Simulation summary

Ru2Al3 (I4/mmm)
functional: v2-sregTM
calculated E_g: 0.00 eV

ordered Mg₀.₅Zn₀.₅Te (No. 115), -2.25% biaxial strain in the (001) plane, other dimensions held
functional: HSE06 hybrid DFT
calculated E_g: 2.80 eV

HfTiN₂S (No. 107), +1% biaxial strain in the (001) plane, other dimensions held
functional: LC-ωPBE+SOC
calculated E_g: 6.47 eV

1T-PdS₂
functional: r²SCAN+D3(BJ)
calculated E_g: 0.00 eV
observed: PdS2 (Pbca): band gap 0.7 eV